Calculated properties

Q: What does r²SCAN+D3(BJ) give for ThSe2S (#6)?
A: The E_form is -1.7 eV atom⁻¹.

Q: What does GGA-PBEsol give for ScGa2AlO6 (#146)?
A: The E_form is -2.6 eV atom⁻¹.

Q: What does PBE+D3(BJ) give for LaSb2 (#64) (remark: doubtful: it includes the strain energy of another functional's geometry)?
A: The E_form is -0.9 eV atom⁻¹.
Experiment gives LaSb2 (Cmce) a formation enthalpy of -276 kJ/mol (300 K, direct-reaction isoperibol calorimetry).

Task: estimate the LDA result for MgSc6HfO12 (C2) (remark: doubtful: it includes the strain energy of another functional's geometry).
Answer: E_form -3.6 eV atom⁻¹

Task: estimate the GGA-PBE result for an atomically thin sheet of TaWSe4 (#8) (1L) (remark: doubtful: it includes the strain energy of another functional's geometry).
Answer: E_form -0.7 eV atom⁻¹

Q: What does LDA give for Ga2Al2SbP3 (#156) (remark: doubtful: it includes the strain energy of another functional's geometry)?
A: The E_form is -0.3 eV atom⁻¹.

Task: estimate the LDA result for Co2NiRhAg4Cu8 (P4mm) (remark: doubtful: it includes the strain energy of another functional's geometry).
Answer: E_form 0.2 eV atom⁻¹

Task: estimate the MACE-MPA-0 (machine-learned potential) result for AlGaP2O8 (#5).
Answer: E_form -2.6 eV atom⁻¹